First-principles data

* trigonal MgCd2PAs (P3m1), (11-20) surface plane, 4.2 Å slab: HSE06@PBE electron affinity χ 3.74 eV
* tetragonal NbRu2Al (P4/mmm), (110) surface plane, 4.4 Å slab: AM05 (remark: doubtful: it includes the strain energy of another functional's geometry) γ_surf 2.46 J m⁻²
* AlN: hybrid DFT (HSE06) calculated bandgap energy 5.34 eV; vs lab value: band gap = 6.2 eV (wurtzite, 300 K, direct)
* cubic TiC, (110) surface plane, 4.6 Å slab: DFT (PBEsol) mean density of states in a window of roughly ±0.2 eV centred on E_F 0.511 states/eV per atom
* tetragonal TlGaTe2 (I4/mcm): BLYP cell volume per atom 36.0 Å^3/atom; vs lab value: volume = 30.48 Å³/atom (diffraction)
* TiO2, film, in (110) orientation,, around 8 Å in thickness: DFT (PBE) E_vac − E_VBM 6.93 eV
* rucklidgeite (PbBi2Te4) (R-3m): DFT (PBE) calculated bandgap energy 0.44 eV; vs lab value: band gap = 0.23 eV (an indirect gap, at 17 K, by angle-resolved photoemission, on a single crystal)
* orthorhombic CoNiAl2 (Pmc2_1), (010) surface plane, 4.9 Å slab: DFT (r2SCAN) mean density of states in a window of roughly ±0.2 eV centred on E_F 0.451 states/eV per atom